Simulation summary

[LDA] Co7La3Pd2 in R-3m, No. 166 (remark: doubtful: it includes the strain energy of another functional's geometry): heat of formation = -0.08 eV/atom
[BEEF-vdW] CrV8 in I4/mmm, No. 139: cell volume per atom = 13.2 Å3/atom
[r2SCAN+rVV10] Co3Fe3Mn in Fmm2, No. 42: density of states N(E) averaged over approximately EF ± 0.2 eV = 0.538 states/eV per atom, electron spin polarization in an energy window around EF = -42.47 %, largest local magnetic moment (spin contribution) = 3.316 μB
[PET-OMat-S (machine-learned potential)] Si3Sn4 in R3m, No. 160: arithmetic mean of the Voigt and Reuss shear moduli = 27.19 GPa, Young's modulus E in the Hill approximation = 68.50 GPa, C11 = 85.90 GPa, C12 = 26.73 GPa, C13 = 26.38 GPa, C33 = 97.74 GPa
[PBEsol] Nb12O33W in C2, No. 5: cell volume per atom = 13.8 Å3/atom
[optB86b-vdW] RuZrNbN2 in R3m, -2% uniaxial strain along [0001]: density of states N(E) averaged over approximately EF ± 0.2 eV = 0.604 states/eV per atom
[r²SCAN] famatinite-type AsCu3Se4, +3.6% [100]/[001] shear strain: density of states N(E) averaged over approximately EF ± 0.2 eV = 0.265 states/eV per atom, strain energy = 3.079 meV atom⁻¹, shearing stress = 1.275 GPa
[r²SCAN] ilmenite-type O3SiZn: cell volume per atom = 9.0 Å3/atom [experiment: O3SiZn (C2/c): volume 11.05 Å³/atom (diffraction)]
[HLE16] Al2Mg3O8Si in Cm, No. 8: conduction-band effective mass = 0.46 m0
[r²SCAN] CaAl2Te4 in I422: conduction-band effective mass = 0.30 m0
[HSEsol] As3Mg2Ni10P in C2, No. 5: density of states N(E) averaged over approximately EF ± 0.4 eV = 0.371 states/eV per atom
[SCAN] AuPd2V in R-3m, No. 166: density of states N(E) averaged over approximately EF ± 0.2 eV = 0.834 states/eV per atom, average band velocity magnitude at EF = 4.431 10⁵ m/s
[PBEsol] InPbSb in P63mc, No. 186: cell volume per atom = 30.4 Å3/atom
[SevenNet-0 (machine-learned potential)] Co3PtSi8 in Cmmm, No. 65: arithmetic mean of the Voigt and Reuss shear moduli = 9.97 GPa, Young's modulus E in the Hill approximation = 29.26 GPa, Voigt-Reuss-Hill Poisson ratio ν_VRH = 0.467, polycrystalline longitudinal sound velocity = 5.197 km/s, speed of sound (shear waves, polycrystal) = 1.286 km/s, Debye temperature from elastic constants = 182.8 K
[PBEsol] As2Ca2CsK in P4mm, No. 99: B0 = 23 GPa
[DD-RSH-CAM+SOC] CaMg2Hg3O6 in C2/m: calculated bandgap energy = 4.49 eV